Computed values

Compound; Space group; Case; Theory; Remark; Result; expt.
Ba2AlTaO6; P4/mmm; -; LAK; -; atomic volume 13 A^3/atom; -
ordered PbHf0.5Zr0.5O3; P4/mmm, #123; -; PBE; doubtful; direction-averaged hole mass m_h (harmonic mean) 1.633 m0; -
ordered ZnSe0.5S0.5; P3m1, #156; P3m1 order with 38% unlike pairs; PBEsol; -; E_form -0.7 eV atom⁻¹; -
Sn7Si5; P3m1, #156; at 1 GPa; PET-OMAD-S (machine-learned potential); -; atomic volume 27 A^3/atom; -
InGaAlSb3; Cm; -; LDA; -; theoretical band gap 0.0 eV; -
K2Li3GaO4; P21/c, #14; -; PBE; -; atomic volume 13 A^3/atom; -
GdOBr; P4/nmm, #129; -1% biaxial strain in the (001) plane; SevenNet-l3i5+D3(BJ) (machine-learned potential); -; atomic volume 20 A^3/atom; -
Mo2RuCoSi2; Pmmm, #47; -; PBE; -; theoretical band gap 0.0 eV; -
Pd3Ni3Zn2N2; P4mm, #99; -; MACE-MPA-0 (machine-learned potential); -; single-crystal elastic constant C44 39.95 GPa; -
ordered SnS1.75Se0.25; R3m, #160; +0.75% uniaxial strain along [1-100]; PBE0@PBE; -; theoretical lowest direct bandgap 2.443 eV; -
wurtzite ZnTe; P63mc, #186; -; HSE06; -; theoretical band gap 2.3 eV; ZnTe (P63mc): band gap 2.3 eV (nanostructure, micro-photoluminescence of single nanowires at room temperature)
rock-salt ZrN; Fm-3m, #225; -; PBEsol; -; E_form -2.2 eV atom⁻¹; formation enthalpy -365.5 kJ/mol, or -1.894 eV/atom (298 K)
Ga4N2PAs; I-42m, #121; -; r2SCAN; -; atomic volume 16 A^3/atom; -
Ag3Bi; Pmm2, #25; -; PBEsol; without LO-TO splitting; ω_max(Γ) 143 cm-1; -
RuCo2PtSi8; Pmmm, #47; at 12 GPa; PBE; -; mean density of states in a window of roughly ±0.4 eV centred on E_F 0.295 states/eV per atom; -
rhombohedral BaTiO3; -; +2% uniaxial strain along [0001]; PET-OMat-S (machine-learned potential); -; atomic volume 14 A^3/atom; unstrained BaTiO3 (R3m): volume 12.84 Å³/atom (diffraction)
ordered In0.5Ga0.5N; P3m1, #156; -; GW (G₀W₀@LDA); -; theoretical lowest direct bandgap 1.013 eV; In0.5Ga0.5N (alloy, wurtzite, P63mc): band gap 1.75 eV (film, 295 K, optical absorption)
MgGeN2; R-3m, #166; -; SCAN; -; direction-averaged hole mass m_h (harmonic mean) 0.679 m0; -
wurtzite AlSb; P63mc; -; revPBE; -; θ_D^el 279.9 K; AlSb (zincblende, F-43m): Debye temperature 295.4 K (from elastic constants, referred to 0 K)
SnGe2Te3; Immm, #71; -; PBEsol; -; theoretical band gap 0.0 eV; -
Co2Ag2Al3; Cm, #8; -; PBE; -; atomic volume 15 A^3/atom; -
WBiBr; P-6m2, #187; -; r2SCAN+rVV10; -; mean density of states in a window of roughly ±0.2 eV centred on E_F 0.686 states/eV per atom; -
ScOH; Fddd; -; r2SCAN+rVV10; -; theoretical band gap 2.1 eV; -
InAl2N3; P3m1, #156; -; MACE-MPA-0 (machine-learned potential); -; atomic volume 12 A^3/atom; -